{"formula": "WTh₂TeO₁₀", "sg": "P1̄, #2", "xc": "r2SCAN meta-GGA", "magnetization M [μ_B/atom]": 0.00}
{"formula": "ScZr2O5Br", "sg": "P21/m", "xc": "HSE06+D3", "formation energy from the elements [eV/atom]": -3.40}
{"formula": "silver zinc phosphate", "sg": "I4̄, #82", "xc": "r2SCAN meta-GGA", "mass density [g cm⁻³]": 4.70, "energy relative to competing phases [meV/atom]": 26, "E_coh [eV/atom]": 4.50}
{"formula": "Hg3TiSe2F6", "sg": "P-3m1", "xc": "r2SCAN+D4", "volume [Å3/atom]": 19.4}
{"formula": "BaTeS₂", "sg": "P4̄2₁m, #113", "case": "gap: HSE06, wavelength: 589, thickness: 500", "xc": "r2SCAN with independent particles and HSE06's gap, at long wavelengths", "long-wavelength refractive index (IPA)": 2.73, "IPA birefringence Δn(0) in the static limit": 0.004}
{"formula": "TiNa₂O₃", "sg": "P2₁/c, #14", "xc": "r2SCAN+rVV10", "mass density [g cm⁻³]": 3.00, "energy relative to competing phases [meV/atom]": 24, "E_coh [eV/atom]": 5.30, "expt.": "TiNa2O3 (phase not stated): density = 3.19 g/cm³"}
{"formula": "Zr₄ONCl₄", "sg": "P3̄m1, #164", "xc": "r2SCAN meta-GGA", "signed spin polarisation of the current (majority +, minority −) [%]": 0.0, "smallest principal plasma frequency [eV]": 0.10, "largest principal value of the plasma frequency tensor [eV]": 4.41, "resistivity scaling figure of merit ρ0 × λ [10⁻¹⁶ Ω m²]": 21.0, "ρλ along the best axis [10⁻¹⁶ Ω m²]": 14.0, "root-mean-square band velocity at EF [10⁵ m/s]": 4.93}
{"formula": "Au₃YF₆", "sg": "P3̄1m, #162", "xc": "r2SCAN meta-GGA", "magnetization M [μ_B/atom]": 0.00}
{"formula": "Be₂Ru", "sg": "P6̄2m, #189", "xc": "r2SCAN meta-GGA", "magnetization M [μ_B/atom]": 0.00}
{"formula": "niobium oxide diiodide", "sg": "C2, #5", "case": "temperature: 300", "xc": "Boltzmann equation in PET-MAD, on a structure that the potential relaxed and DFT didn't", "direction-averaged lattice thermal conductivity at 300 K from the phonon BTE with a machine-learning interatomic potential [W m-1 K-1]": 8.38, "largest principal value of the lattice thermal conductivity tensor at 300 K (machine learning interatomic potential, phonon BTE) [W m-1 K-1]": 14.25, "lattice contribution to the thermal conductivity at 300 K, minimized over direction (Boltzmann equation, ML interatomic potential) [W m-1 K-1]": 0.53, "MLIP-based Boltzmann-transport lattice thermal conductivity anisotropy (highest/lowest direction) at 300 K": 26.93, "MLIP-BTE average κ_lat at 300 K with no isotope scattering [W m-1 K-1]": 8.39, "average phonon linewidth as a percentage of frequency at 300 K from a BTE calculation with a machine learning potential (MLP) [%]": 1.3}
{"formula": "indium oxybromide", "sg": "Pmmn, #59", "xc": "r2SCAN+rVV10", "largest principal effective mass of holes [mₑ]": 5.105, "vertical energy spacing from the valence band edge to the next band below [eV]": 0.13, "avg. intralayer electron eff. mass [mₑ]": 0.28}
{"formula": "LiPbLaCl6", "sg": "P3", "xc": "HSE06 hybrid DFT", "calculated Eg^dir [eV]": 5.44}
{"formula": "PdPrSb", "sg": "P6₃mc, #186", "xc": "r2SCAN meta-GGA", "mass density [g cm⁻³]": 8.27, "energy relative to competing phases [meV/atom]": 12, "DOS at EF [per eV per atom]": 0.22}
{"formula": "Pt₂KB₂", "sg": "I4/mmm, #139", "xc": "DFT (PBEsol)", "calculated bandgap [eV]": 0.00}
{"formula": "hexagonal Laves phase Ir₂Mg", "xc": "r2SCAN, from the optical spectrum", "intraband plasma frequency [eV]": 4.57}
{"formula": "Pd₄Ba₂Sb₂S", "sg": "P3̄m1, #164", "xc": "r2SCAN, for the best-conducting or the mean polarisation", "lowest plasmon energy ħω_p (highest-conductivity or averaged polarization) [eV]": 11.49}
{"formula": "NaWO2N", "sg": "I4cm", "xc": "HSE06 hybrid DFT", "calculated Eg^dir [eV]": 2.03}
{"formula": "Nb₂PdTe₆", "sg": "C2/m, #12", "xc": "r2SCAN+rVV10", "volume [Å3/atom]": 27.3}
{"formula": "tetragonal yttrium pyrogermanate", "xc": "HSE06 hybrid DFT", "volume [Å3/atom]": 13.1, "expt.": "volume = 13.01 Å³/atom (295 K, diffraction)"}
{"formula": "NbSnCuS₅", "sg": "P2₁/m, #11", "xc": "r2SCAN+rVV10", "vertical energy spacing from the valence band edge to the next band below [eV]": 0.14, "minimum CB to CB+1 separation ΔE_min around the CBM [eV]": 0.06, "smallest separation ΔE_min to the next band for near-edge hole states [eV]": 0.01, "mh* (lightest in-plane direction) [mₑ]": 0.56, "valence-band effective mass ratio of the heaviest to the lightest in-plane direction": 8.6}
{"formula": "BaGa2I4", "sg": "I4/mmm", "xc": "r2SCAN+rVV10", "magnetization M [μ_B/atom]": 0.00}
{"formula": "lanthanum nitride", "sg": "Cmcm, #63", "xc": "HSE06 hybrid DFT", "calculated Eg^dir [eV]": 1.48}
{"formula": "indium antimonate", "sg": "I4₁md, #109", "xc": "r2SCAN+rVV10", "mass density [g cm⁻³]": 6.83, "energy relative to competing phases [meV/atom]": 40, "E_coh [eV/atom]": 4.56, "expt.": "InSbO4 (monoclinic): density = 6.89 g/cm³"}
{"formula": "Ru₃TcGe₄", "sg": "P2₁, #4", "xc": "r2SCAN meta-GGA", "volume [Å3/atom]": 14.3}